First-principles data

tetragonal TiW₂Ir₉ [P4/mmm, #123] by DFT-r2SCAN → K_0 354 GPa
monoclinic CaMn(SO₄)₂ [C2/m, #12] by r²SCAN+U → K_0 58 GPa
monoclinic TaNbCo₂ [P2₁/m, #11] by DFT-r2SCAN → K_0 204 GPa
PdF5 [C2/c] by r²SCAN+rVV10 → K_0 29 GPa
BaThBr6 [Pmma] by r²SCAN+rVV10 → K_0 30 GPa
monoclinic Hf₂TaSe₆ [C2/m, #12] by r²SCAN+rVV10 → K_0 37 GPa
cubic Nb₆RuAl [Pm-3, #200] by DFT-r2SCAN → K_0 194 GPa
tetragonal LaCoB [P4/nmm, #129] by r²SCAN+rVV10 → K_0 68 GPa
orthorhombic bismuth metasilicate [Cmc2₁, #36] by DFT-r2SCAN → K_0 75 GPa; vs measured: Bi2SiO5 (monoclinic ferroelectric, Cc): bulk modulus 69 GPa (300 K, high-pressure synchrotron powder XRD)
orthorhombic Y₂ScPtGa₃Ge₂ [Amm2, #38] by DFT-r2SCAN → K_0 93 GPa
tetragonal V₃Cr₂Ni [P4/mmm, #123] by DFT-r2SCAN → K_0 149 GPa
orthorhombic Sc₃As₂S [Immm, #71] by DFT-r2SCAN → K_0 95 GPa
SrRuSi3 [I4mm] by DFT-r2SCAN → K_0 104 GPa
Ca3In2Ga2 [C2/m] by DFT-r2SCAN → K_0 42 GPa
orthorhombic strontium azide (Sr(N₃)₂) [Fddd, #70] by DFT-r2SCAN → K_0 42 GPa; vs measured: bulk modulus 26 GPa
rhombohedral Zn₄InAs₃ [R-3m, #166] by DFT-r2SCAN → K_0 43 GPa